Computed values

With DFT-PBEsol, we obtain for the (112̄0) surface of Ga₂In₂PSb₃ [P3m1, trigonal] (6.5 Å film) an ionization potential (IP) of 4.99 eV. Calculations on AuRbO [I4/mmm, tetragonal] with TASK yield a theoretical band-gap energy of 2.51 eV. With CAM-B3LYP, we obtain for Pb₃MgS₂Se₂ [R3m, rhombohedral] a theoretical widest band gap in the vicinity of the Fermi level of 3.124 eV and a theoretical energy gap between occupied and unoccupied states of 3.124 eV. Calculations on SrPdSb [P63/mmc] with DFT (LDA) yield a D(E) averaged from about 0.4 eV below to about 0.4 eV above E_F of 0.691 states/eV per atom. With mBEEF, we obtain for the (010) surface of Ti₃Se [Cmcm, orthorhombic] (14.1 Å film) a work function Φ of 3.77 eV. Calculations on Cu₃Ni₂Y₂ [C2/m, monoclinic] with DFT-HSE06 yield a D(E) averaged from about 0.2 eV below to about 0.2 eV above E_F of 0.416 states/eV per atom. With MACE-MPA-0 (machine-learned potential), we obtain for the (010) surface of ZnCuBa₂ [Amm2, orthorhombic] (14.0 Å film) a surface energy γ of 0.37 J/m2. Calculations on As substituting for Se (site 1 of 3) in Hg2Zn6S5Se3 [R3m] (1 in 9) with SOGGA yield a theoretical energy gap between occupied and unoccupied states of 0.000 eV. Calculations on a neutral S vacancy (6-fold site) in ordered PbS₀.₇₅Te₀.₂₅ [Cm, monoclinic] (32-atom cell, from the pure elements) with r²SCAN+rVV10 yield an E_form of 2.62 eV. Calculations on the (010) surface of Al₂Ga₂InP₅ [Cm, monoclinic] (3.9 Å film) with DFT-PBEsol yield a theoretical band-gap energy of 1.93 eV. Calculations on Co₂Ti₃ZrGe₂ [Pm, monoclinic] with DFT-PBEsol yield an E_form of -0.58 eV atom⁻¹. With SevenNet-0 (machine-learned potential), we obtain for Au₃Pd₃V₂ [Fmmm, orthorhombic] an E_form of -0.12 eV atom⁻¹. Calculations on Cu₂Ba₃O₅ [Immm, orthorhombic] with DFT-PBEsol yield a volume of 15.8 Å³/atom. Calculations on the (110) surface of Al₈Cu₃Ag₂ [Cmmm, orthorhombic] (13.7 Å film) with r²SCAN+SOC yield a work function Φ of 4.34 eV. With DFT (LDA), we obtain for AlNi₂Nb [P4/mmm, tetragonal] a D(E) averaged from about 0.4 eV below to about 0.4 eV above E_F of 0.650 states/eV per atom. With rev-vdW-DF2, we obtain for the (100) surface of PtTi₂ [I4/mmm, tetragonal] (6.3 Å film) (remark: doubtful: it includes the strain energy of another functional's geometry) a surface energy γ of 2.40 J/m2. With HSE03, we obtain for Ag₃SiTe₄ [Pmn2₁, orthorhombic] a theoretical band-gap energy of 0.00 eV. Calculations on Zn₂CuTa [Cmmm, orthorhombic] with DFT-r2SCAN yield a D(E) averaged from about 0.4 eV below to about 0.4 eV above E_F of 0.356 states/eV per atom, a G_H of 67.54 GPa, a Hill-averaged Young's modulus of 176.5 GPa, a polycrystalline Poisson's ratio ν (Hill average) of 0.307, a longitudinal wave speed c_L in a polycrystal of 4.684 km/s and a polycrystalline shear wave velocity of 2.472 km/s. Calculations on a neutral Te vacancy in dicopper telluride [C2/m, monoclinic] (24-atom cell) with HSEsol yield a D(E) averaged from about 0.4 eV below to about 0.4 eV above E_F of 0.197 states/eV per atom. With DFT-r2SCAN, we obtain for a neutral Pb vacancy (site 2 of 2) in Pb₆S₂SeTe₃ [C2/m, monoclinic] (36-atom cell, from the pure elements) (remark: doubtful) an E_form of 2.19 eV. Calculations on the (010) surface of RhMnP [Pnma, orthorhombic] (5.4 Å film) with DFT-PBEsol yield a work function Φ of 4.61 eV. Calculations on the (101̄0) surface of W₇V₂ [P3̄m1, trigonal] (11.4 Å film) with DFT-r2SCAN yield an average nearest-neighbour interatomic distance of 2.602 angstrom, a separation of the film's two opposite outermost atomic planes of 9.934 angstrom and a separation of the closest pair of atoms of 2.462 angstrom. With AM05, we obtain for In substituting for Si in triiron silicide [Fm3̄m, cubic] (25% In) a D(E) averaged from about 0.4 eV below to about 0.4 eV above E_F of 0.914 states/eV per atom, a spin polarisation near the Fermi level of -8.51 %, a total spin magnetic moment of the cell of 21.11 μ_B and a highest spin moment of any atom of 2.558 μ_B. Calculations on a (100)-oriented slab of CuAgW (about 11 Å thick, with Ru for the outermost Ag) with AM05 yield a work function Φ of 4.42 eV. With DFT-PBEsol, we obtain for the (110) surface of InAgLa₄ [P4/mmm, tetragonal] (5.5 Å film) a D(E) averaged from about 0.2 eV below to about 0.2 eV above E_F of 1.159 states/eV per atom. Calculations on Al substituting for Mo (next to 6 Se) in VMo₃Se₆Te₂ [Cm, monoclinic] (1 in 6) with r²SCAN+rVV10 yield a D(E) averaged from about 0.4 eV below to about 0.4 eV above E_F of 0.398 states/eV per atom, a spin polarisation near the Fermi level of 13.20 %, a total spin magnetic moment of the cell of 3.942 μ_B and a highest spin moment of any atom of 1.351 μ_B. Calculations on NbW3Mo2 [P4/mmm] with PET-OMat-S (machine-learned potential) (remark: without LO-TO splitting) yield a maximum zone-center phonon frequency (no LO-TO splitting) of 253 1/cm. With DFT-PBEsol, we obtain for a neutral Bi interstitial in Mo₂BiCuO₈ [P1, triclinic] (36-atom cell, from the pure elements) an E_form of 2.02 eV. With DFT-r2SCAN, we obtain for a neutral Y-on-Sc antisite in Y5Sc3As8 [R-3m] (32-atom cell) an average outward displacement of the defect's nearest neighbors of 0.069 angstrom and a largest displacement magnitude among host-lattice atoms of 0.070 angstrom. Calculations on Ca substituting for Mg (site 2 of 2) in clinopyroxene magnesium metagermanate [C2/c, monoclinic] (1 in 8) with DFT-HSE06 yield a theoretical widest band gap in the vicinity of the Fermi level of 4.640 eV and a theoretical energy gap between occupied and unoccupied states of 4.640 eV. When undoped MgGeO3 (Pbca) is measured, the optical gap is 5.68 eV (polycrystal, 295 K, diffuse reflectance). Calculations on the (101̄0) surface of Cd₃SSe₂ [P6₃mc, hexagonal] (11.0 Å film) with PET-OMAD-S (machine-learned potential) yield a surface energy γ of 0.31 J/m2. With DFT-PBEsol, we obtain for AuPd₆Fe₂ [Fmmm, orthorhombic] a bulk modulus of 195 GPa.